Simulation summary

[optB88-vdW] ordered WS0.25Se1.5Te0.25 (space group Cm, monoclinic), (100) in-plane biaxial strain of -1.5%: calculated smallest direct gap = 1.246 eV
[rev-vdW-DF2] ordered BaZr0.5Ti0.5O3 (space group Amm2, orthorhombic): calculated smallest direct gap = 3.112 eV
[HSE06 hybrid DFT] HfSnS2Se2, sheet, +2% uniaxial strain in its plane, at right angles to a shortest lattice vector, other dimensions held: calculated smallest direct gap = 1.218 eV
[DFT-LDA] La2O3 (space group P6/mmm), +1% biaxial strain in the (0001) plane: calculated smallest direct gap = 1.868 eV; vs expt.: La2O3 (C-form, Ia-3): optical gap 5.6 eV (film, onset of strong absorption, UV absorption edge)
[SCAN] tetragonal AgGaS2: calculated smallest direct gap = 1.456 eV; vs expt.: band gap 2.7 eV
[DFT (PBEsol)] cubic BaTiO3, +4.5% uniaxial deformation along [001], cell otherwise fixed: calculated smallest direct gap = 1.800 eV; vs expt.: unstrained BaTiO3 (Pm-3m): band gap 3.41 eV (thermal gap from high-temperature equilibrium conductivity (above 600 C), conductivity minimum vs PO2)
[HSE06 hybrid DFT] hexagonal LaCl3, (0001) in-plane biaxial strain of -0.8%: calculated smallest direct gap = 5.750 eV; vs expt.: unstrained LaCl3 (P63/m): optical gap 6.53 eV (10 K, luminescence excitation spectrum)
[PBE0@PBE] cubic perovskite CsCaF3, under +3.38% shear between [110] and [001]: calculated smallest direct gap = 10.12 eV
[r2SCAN meta-GGA] TiSnSi2O8 (space group C2) (remark: doubtful: the cells may differ in a second way, such as a distortion that only some of them made, so their differences needn't come from the stated change): calculated smallest direct gap = 4.295 eV
[GW (G0W0@PBEsol)] MgAgAs-type TiPtGe: calculated smallest direct gap = 2.222 eV
[r²SCAN+rVV10] SnI2 (space group R-3m, rhombohedral), at the lattice parameters of PbI2: calculated smallest direct gap = 2.045 eV; vs expt.: SnI2 (layered 2H-PbI2 type (1T) monolayer, P-3m1): band gap 2.9 eV (monolayer, film, scanning tunnelling spectroscopy)
[HSE06@PBE] ordered Mg0.5Zn0.5Se (space group P63mc, hexagonal): calculated smallest direct gap = 2.480 eV
[DFT (PBE)] AgScSe2 (space group I41/amd), -1% uniaxial strain along [110]: calculated smallest direct gap = 1.053 eV
[DFT (PBEsol)] ordered SnS1.8Se0.2, 2D form, biaxial strain ε∥ = +2%: calculated smallest direct gap = 1.195 eV
[DFT (PBE)] Sc2AlBN4 (space group Pm, monoclinic), at the lattice parameters of Ga2AlBN4: calculated smallest direct gap = 1.691 eV
[WC] 2H-CuGaO2 (space group P63/mmc, hexagonal): calculated smallest direct gap = 1.584 eV; vs expt.: CuGaO2 (Pna21): band gap 1.47 eV (powder, diffuse reflectance absorption edge)